Simulation summary

MgMnF6 (R-3, #148), T = 600 K; r²SCAN+U; phonon thermal conductivity along the a axis: 3.6 W m-1 K-1; lattice thermal conductivity along the b axis: 3.6 W m-1 K-1; phonon thermal conductivity parallel to c: 4.7 W m-1 K-1
CaSnN2 (R-3m, #166), T = 600 K; r²SCAN; phonon thermal conductivity along the a axis: 8.5 W m-1 K-1; lattice thermal conductivity along the b axis: 8.5 W m-1 K-1; phonon thermal conductivity parallel to c: 5.8 W m-1 K-1
Fe2Se3S (Pm), at 600 K; r²SCAN; phonon thermal conductivity along the a axis: 9.6 W m-1 K-1; lattice thermal conductivity along the b axis: 14 W m-1 K-1; phonon thermal conductivity parallel to c: 9.6 W m-1 K-1
ZnScCrO4 (Imma, #74), T = 300 K; r²SCAN+U; lattice heat conductivity: 24 W m-1 K-1; monoisotopic lattice thermal conductivity: 24 W m-1 K-1; lattice thermal conductivity κ_L for 100 nm grains: 10 W m-1 K-1; lattice heat diffusivity: 8.4 mm²/s; constant-volume volumetric heat capacity ρc_v: 2.81 MJ/(m³ K); specific-heat-weighted anharmonic phonon linewidth in percent of frequency: 1.1
RhNbO4 (P2/c, #13), T = 600 K; r²SCAN; phonon thermal conductivity along the a axis: 5.7 W m-1 K-1; lattice thermal conductivity along the b axis: 5.1 W m-1 K-1; phonon thermal conductivity parallel to c: 8.9 W m-1 K-1
NiTi4(PO4)6 (R-3, #148), T = 600 K; r²SCAN+U; lattice heat conductivity: 1.8 W m-1 K-1; monoisotopic lattice thermal conductivity: 1.8 W m-1 K-1; lattice thermal conductivity κ_L for 100 nm grains: 1.7 W m-1 K-1; lattice heat diffusivity: 0.63 mm²/s; constant-volume volumetric heat capacity ρc_v: 2.86 MJ/(m³ K); specific-heat-weighted anharmonic phonon linewidth in percent of frequency: 6.2
AgSbO3 (silver antimonate) (C2/m, #12), T = 600 K; r²SCAN; lattice heat conductivity: 1.4 W m-1 K-1; monoisotopic lattice thermal conductivity: 1.4 W m-1 K-1; lattice thermal conductivity κ_L for 100 nm grains: 1.3 W m-1 K-1; lattice heat diffusivity: 0.52 mm²/s; constant-volume volumetric heat capacity ρc_v: 2.72 MJ/(m³ K); specific-heat-weighted anharmonic phonon linewidth in percent of frequency: 6.4
ordered Sr0.5Ca0.5O (R-3m, #166), T = 600 K; r²SCAN; lattice heat conductivity: 4.0 W m-1 K-1; monoisotopic lattice thermal conductivity: 4.0 W m-1 K-1; lattice thermal conductivity κ_L for 100 nm grains: 3.2 W m-1 K-1; lattice heat diffusivity: 1.6 mm²/s; constant-volume volumetric heat capacity ρc_v: 2.59 MJ/(m³ K); specific-heat-weighted anharmonic phonon linewidth in percent of frequency: 5.8
MgGaN (P4/nmm, #129), T = 600 K; r²SCAN (remark: metallic, and in good metals electrons carry most of the heat; the lattice part leaves out scattering by electrons, so may be too high); phonon thermal conductivity along the a axis: 4.8 W m-1 K-1; lattice thermal conductivity along the b axis: 4.8 W m-1 K-1; phonon thermal conductivity parallel to c: 3.9 W m-1 K-1
LaScSe3 (Pnma, #62), T = 600 K; r²SCAN+rVV10; lattice heat conductivity: 0.92 W m-1 K-1; monoisotopic lattice thermal conductivity: 0.92 W m-1 K-1; lattice thermal conductivity κ_L for 100 nm grains: 0.85 W m-1 K-1; lattice heat diffusivity: 0.55 mm²/s; constant-volume volumetric heat capacity ρc_v: 1.68 MJ/(m³ K); specific-heat-weighted anharmonic phonon linewidth in percent of frequency: 4.0
CrSnSe3 (P21/m, #11), T = 300 K; r²SCAN+rVV10 (remark: metallic, and in good metals electrons carry most of the heat; the lattice part leaves out scattering by electrons, so may be too high); lattice heat conductivity: 3.8 W m-1 K-1; monoisotopic lattice thermal conductivity: 3.9 W m-1 K-1; lattice thermal conductivity κ_L for 100 nm grains: 2.3 W m-1 K-1; lattice heat diffusivity: 2.3 mm²/s; constant-volume volumetric heat capacity ρc_v: 1.68 MJ/(m³ K); specific-heat-weighted anharmonic phonon linewidth in percent of frequency: 1.3
FeGe (C2/m), at 600 K; r²SCAN (remark: metallic, and in good metals electrons carry most of the heat; the lattice part leaves out scattering by electrons, so may be too high); lattice heat conductivity: 2.4 W m-1 K-1; monoisotopic lattice thermal conductivity: 2.4 W m-1 K-1; lattice thermal conductivity κ_L for 100 nm grains: 2.1 W m-1 K-1; lattice heat diffusivity: 0.84 mm²/s; constant-volume volumetric heat capacity ρc_v: 2.87 MJ/(m³ K); specific-heat-weighted anharmonic phonon linewidth in percent of frequency: 3.9
LaCuMgS3 (P21/m, #11), T = 300 K; r²SCAN; lattice heat conductivity: 2.3 W m-1 K-1; monoisotopic lattice thermal conductivity: 2.3 W m-1 K-1; lattice thermal conductivity κ_L for 100 nm grains: 1.6 W m-1 K-1; lattice heat diffusivity: 1.2 mm²/s; constant-volume volumetric heat capacity ρc_v: 1.89 MJ/(m³ K); specific-heat-weighted anharmonic phonon linewidth in percent of frequency: 3.7
AgGaGeS4 (I-4), at 300 K; r²SCAN; lattice heat conductivity: 2.7 W m-1 K-1; monoisotopic lattice thermal conductivity: 2.7 W m-1 K-1; lattice thermal conductivity κ_L for 100 nm grains: 1.6 W m-1 K-1; lattice heat diffusivity: 1.6 mm²/s; constant-volume volumetric heat capacity ρc_v: 1.63 MJ/(m³ K); specific-heat-weighted anharmonic phonon linewidth in percent of frequency: 2.0; vs measured: AgGaGeS4 (Fdd2): thermal conductivity = 0.399 W/(m K) (single crystal, 298 K)
hexagonal lithium antimonide, T = 300 K; r²SCAN; lattice heat conductivity: 2.9 W m-1 K-1; monoisotopic lattice thermal conductivity: 2.9 W m-1 K-1; lattice thermal conductivity κ_L for 100 nm grains: 2.2 W m-1 K-1; lattice heat diffusivity: 1.5 mm²/s; constant-volume volumetric heat capacity ρc_v: 1.85 MJ/(m³ K); specific-heat-weighted anharmonic phonon linewidth in percent of frequency: 6.7; vs measured: Li3Sb (Fm-3m): thermal conductivity = 2 W/(m K) (polycrystal, 98% dense, 300 K, less the electrons' part, laser flash with Dulong-Petit heat capacity)
LaGaTeO6 (P-31c), at 600 K; r²SCAN; phonon thermal conductivity along the a axis: 3.9 W m-1 K-1; lattice thermal conductivity along the b axis: 3.9 W m-1 K-1; phonon thermal conductivity parallel to c: 3.0 W m-1 K-1